Calculated properties

Experimentally, unstrained MoN (P63mc) has a volume of 10.01 Å³/atom (diffraction). rev-vdW-DF2 predicts that MoN (P63/mmc) (-0.5% uniaxial strain along [0001]) has a volume per atom of 10.0 A^3/atom.